DFT results

Compound, Symmetry, Functional, Result, observed
monoclinic Ca₃RhGa₃, C2/m, DFT (r2SCAN), B_0 51 GPa, -
monoclinic Ti₆N₅, C2/m, DFT (r2SCAN), *OH adsorption energy ΔE from r2SCAN -1.31 eV; Cl adsorption energy (r2SCAN) -2.33 eV; atomic chlorine adsorption energy minus OH adsorption energy from the r²SCAN meta-GGA -1.015 eV, -
Ag3AuS2, R-3m, DFT (r2SCAN), volume 25 Å³/atom, Ag3AuS2 (P4132): volume 19.13 Å³/atom (diffraction)
L12 AgAu₃, Pm-3m, r2SCAN+rVV10, particle elongation (Gibbs–Wulff construction) 1; equilibrium crystal shape (ECS) flatness 1; percentage of total facet area from the dominant form in the equilibrium morphology 43 %; weighted surface energy of the Wulff shape 1.314 J/m²; E_f of a 5 nm nanoparticle 0.118 eV/atom; particle sphericity from the Wulff construction 0.96, -